Simulation summary

## MgZnO$_2$ in P-6m2, #187
PBEsol+U results
hole mass (harmonic mean over directions): 1.095 m_e

## InGaAlN$_3$ in P3m1, #156, biaxially strained by -1.6% in the (0001) plane
PET-MAD-S 1.6+D3(BJ) (machine-learned potential) results
energy relative to the unstrained cell: 7.843 meV/atom
mean in-plane stress, positive in tension: -6.546 GPa

## wurtzite zinc telluride in P6$_3$mc, #186, biaxially strained by -2.4% in the (0001) plane
PET-MAD-S 1.6 (machine-learned potential) results
volume: 27.5 Å³/atom
experiment: unstrained ZnTe (P63mc): volume 27.59 Å³/atom (diffraction)

## GaAl2P2As in I-4m2
BLYP+D3 results
formation energy: -0.73 eV/atom

## RhPtAl$_2$ in P4/mmm, #123
r²SCAN results
formation energy: -1.07 eV/atom

## ε-tantalum nitride in P-62m, #189, shear strain of +4.5% between the [11-20] and [1-100] directions
GGA-PBEsol results
resistivity at 300 K: 11.5 μΩ cm
experiment: unstrained TaN (ε, P-62m): resistivity 128 μΩ cm

## ScGaAl$_2$N$_4$ in P-42m, #111, under biaxial strain of +3.6% in the (001) plane, other dimensions fixed
MACE-MPA-0 (machine-learned potential) results
remark: without LO-TO splitting
highest zone-center phonon: 640 cm-1

## InAlO$_3$ in R3m, #160
GGA-PBEsol results
volume: 10.9 Å³/atom

## cubic antiperovskite Ca$_3$NSb, biaxially strained by -1% in the (111) plane
GGA-PBEsol results
remark: without LO-TO splitting
highest zone-center phonon: 329 cm-1

## zinc-blende gallium arsenide in F-43m, #216, external pressure of 2 GPa
GGA-PBE results
volume: 23.3 Å³/atom
experiment: GaAs (F-43m) at ambient pressure: volume 22.59 Å³/atom (diffraction)

## NbAl in P-3m1
GGA-PBE results
volume: 17.5 Å³/atom

## zinc-blende indium phosphide
GGA-PBEsol results
bulk modulus: 67 GPa
experiment: bulk modulus 71.1 GPa (zincblende, 300 K, derived from measured elastic constants, ultrasonic wave velocity)

## Al$_2$PAs in P-4m2, #115
PET-OMAD-S (machine-learned potential) results
volume: 21.6 Å³/atom

## cubic double perovskite cesium silver indium bromide
GGA-PBEsol results
remark: without LO-TO splitting
highest zone-center phonon: 171 cm-1

## AgAl$_3$ in Cmmm, #65
GGA-PBEsol results
density of states within about 0.2 eV of the Fermi level: 0.355 states/eV per atom
mean Fermi velocity: 10.57 10⁵ m/s
Drude plasma energy (mean over directions): 9.576 eV
resistivity times mean free path, ρλ (mean over directions): 6.992 10⁻¹⁶ Ω m²

## HfTaN$_2$ in P-6m2, #187
WC results
density of states within about 0.2 eV of the Fermi level: 0.318 states/eV per atom
mean Fermi velocity: 5.004 10⁵ m/s